Computed values

1. orthorhombic Au2Pt3PdHf2 in C222: DFT (PBEsol) volume 16 Å³/atom
2. Na2TlPS4 in I-42m: DFT (PBEsol) volume 24 Å³/atom
3. ZrIrSb in F-43m: PET-OMat-S+D3(BJ) (machine-learned potential) volume 21 Å³/atom
4. ZrTiSi2 in Pmn21: DFT (r2SCAN) volume 16 Å³/atom
5. orthorhombic Ni4LaSi in Cmmm: HSE12s+SOC volume 14 Å³/atom
6. tetragonal Pt2KAs2 in I4/mmm: r²SCAN+rVV10 volume 22 Å³/atom
7. rhombohedral MgHg3Se2Te2 in R3m: DFT (r2SCAN) volume 32 Å³/atom
8. In2Al2PSb2As in Pmm2: hybrid DFT (HSE06) volume 28 Å³/atom
9. cubic Rb2GeF6: SevenNet-l3i5 (machine-learned potential) volume 18 Å³/atom [observed: Rb2GeF6 (P63mc): volume = 16.35 Å³/atom (diffraction)]
10. tetragonal CuAu3 in P4/mmm: DFT (r2SCAN) volume 16 Å³/atom [observed: CuAu3 (Pm-3m): volume = 17.07 Å³/atom (diffraction)]
11. tetragonal CdSe in P42/mnm: r²SCAN+D4 volume 30 Å³/atom [observed: CdSe (P63mc): volume = 28.05 Å³/atom (diffraction)]
12. RbFeSe2 in C2/c: hybrid DFT (HSE06) volume 32 Å³/atom
13. Mo3Co in Cmmm: MACE-MPA-0 (machine-learned potential) volume 14 Å³/atom
14. Sc3LiAl2 in P4/mmm: hybrid DFT (HSE06) volume 20 Å³/atom
15. zincite (ZnO), (11-20) plane strained biaxially by -0.8%: Tersoff (force field) volume 12 Å³/atom [observed: unstrained ZnO (P63mc): volume = 11.80 Å³/atom (diffraction)]
16. tetragonal AlCuRh2 in P4mm: DFT (r2SCAN) volume 13 Å³/atom
17. orthorhombic PtTa in Pmma: HSE12s volume 16 Å³/atom
18. monoclinic Nb2CrTaV2C6 in C2: MACE-MPA-0 (machine-learned potential) (remark: not the ground state) volume 10 Å³/atom
19. trigonal AlGa5P3Sb3 in P3m1: DFT (r2SCAN) volume 24 Å³/atom
20. tetragonal MgCsRbBr2Cl2 in I4mm: vdW-DF2 volume 34 Å³/atom
21. rhombohedral B2Al3N3P2 in R3m: hybrid DFT (HSE06) volume 11 Å³/atom
22. rhombohedral Ga2In2S3Se in R3m, (0001) plane strained biaxially by +1%: r²SCAN+D3(BJ) volume 25 Å³/atom
23. MgCdSe2 in R3m: DFT (PBEsol) volume 27 Å³/atom
24. orthorhombic Sn2Ge4SiC in Fmm2: optPBE-vdW volume 23 Å³/atom